First-principles data

Experimentally, BiO(IO3) (Pca21) has a volume of 14.96 Å³/atom (296 K, diffraction). According to r2SCAN, BiO(IO3) in Pca21 has an atomic volume of 15.0 Å3/atom. When LiTi2O4 (Fd-3m) is measured, the volume is 10.55 Å³/atom (diffraction). According to SCAN, spinel LiTi₂O₄ in #227 has an atomic volume of 10.5 Å3/atom. Measurements on MnPd (Pm-3m) find a volume of 15.63 Å³/atom (diffraction). At the revPBE+D3 level, MnPd in #221 shows an atomic volume of 14.0 Å3/atom. When AgAuTe4 (P2/c) is measured, the volume is 27.76 Å³/atom (diffraction). At the vdW-DF3-opt2 level, sylvanite AgAuTe₄ shows an atomic volume of 27.8 Å3/atom. In experiments on CoSi2 (Fm-3m), the volume is 12.87 Å³/atom (diffraction). At the vdW-DF-cx level, fluorite-type CoSi₂ shows an atomic volume of 12.6 Å3/atom. Measurements on Hf2Au (I4/mmm) find a volume of 20.19 Å³/atom (diffraction). At the PBE level, Hf₂Au in #139 shows an atomic volume of 20.6 Å3/atom. Experiment gives LiClO4 (Pnma) a volume of 11.91 Å³/atom (173 K, diffraction). According to rVV10, LiClO₄ in #62 has an atomic volume of 11.8 Å3/atom. In the lab, HfO2 (P21/c) shows a volume of 11.53 Å³/atom (diffraction). At the RPBE level, monoclinic HfO₂ in #14 shows an atomic volume of 12.1 Å3/atom. Measurements on TmIn3 (Pm-3m) find a volume of 23.53 Å³/atom (diffraction). At the AM05 level, TmIn₃ in #221 shows an atomic volume of 23.3 Å3/atom. Experimentally, KCu3S2 (C2/m) has a volume of 18.23 Å³/atom (diffraction). According to HSEsol, KCu3S2 in C2/m has an atomic volume of 17.5 Å3/atom. Experimentally, Tm2S3 (Ia-3) has a volume of 24.35 Å³/atom (diffraction). At the AM05 level, Tm₂S₃ in #206 shows an atomic volume of 23.9 Å3/atom. Measurements on LiZnPO4 (Cc) find a volume of 12.02 Å³/atom (diffraction). According to HSEsol, α-LiZnPO₄ has an atomic volume of 11.8 Å3/atom. In the lab, CaC2 (P-1) shows a volume of 16.32 Å³/atom (diffraction). According to vdW-DF-cx, CaC2 in I4/mmm has an atomic volume of 15.5 Å3/atom. As measured, TaRh3 (Pm-3m) has a volume of 14.38 Å³/atom (diffraction). According to vdW-DF3-opt2, L12 TaRh3 in Pm-3m has an atomic volume of 14.5 Å3/atom. As measured, Mn3Ta2O8 (I41/a) has a volume of 11.81 Å³/atom (100 K, diffraction). According to rev-vdW-DF2, Mn₃Ta₂O₈ in #88 has an atomic volume of 11.9 Å3/atom. According to AM05, zinc blende GaSb has an atomic volume of 28.7 Å3/atom. When Sr3Ti2O7 (I4/mmm) is measured, the volume is 12.92 Å³/atom (diffraction). According to r2SCAN+rVV10, Ruddlesden–Popper Sr₃Ti₂O₇ has an atomic volume of 12.8 Å3/atom. As measured, BeAl2O4 (Pnma) has a volume of 8.14 Å³/atom (diffraction). According to PET-OMat (a learned potential that was trained on PBE), at its own relaxed structure and not DFT's, olivine-type BeAl₂O₄ has an atomic volume of 8.4 Å3/atom. According to optB86b-vdW, skutterudite CeFe₄P₁₂ has an atomic volume of 13.8 Å3/atom. In experiments on KI (Fm-3m), the volume is 43.78 Å³/atom (diffraction). According to optB86b-vdW, B1 KI has an atomic volume of 43.1 Å3/atom. Experiment gives GdB6 (Pm-3m) a volume of 9.93 Å³/atom (diffraction). According to revPBE+D3, GdB₆ in #221 has an atomic volume of 9.6 Å3/atom. Measurements on Zr2Ag (I4/mmm) find a volume of 21.08 Å³/atom (diffraction). According to MACE-MPA-0 (a learned potential that was trained on PBE), at its own relaxed structure and not DFT's, Zr₂Ag in #139 has an atomic volume of 21.5 Å3/atom. Experimentally, KBr (Fm-3m) has a volume of 35.94 Å³/atom (diffraction). According to BEEF-vdW, rock-salt KBr in Fm-3m has an atomic volume of 38.7 Å3/atom. Experiment gives Zr5Si3 (P63/mcm) a volume of 18.71 Å³/atom (diffraction). According to r2SCAN, Mn5Si3-type Zr5Si3 in P63/mcm has an atomic volume of 19.3 Å3/atom.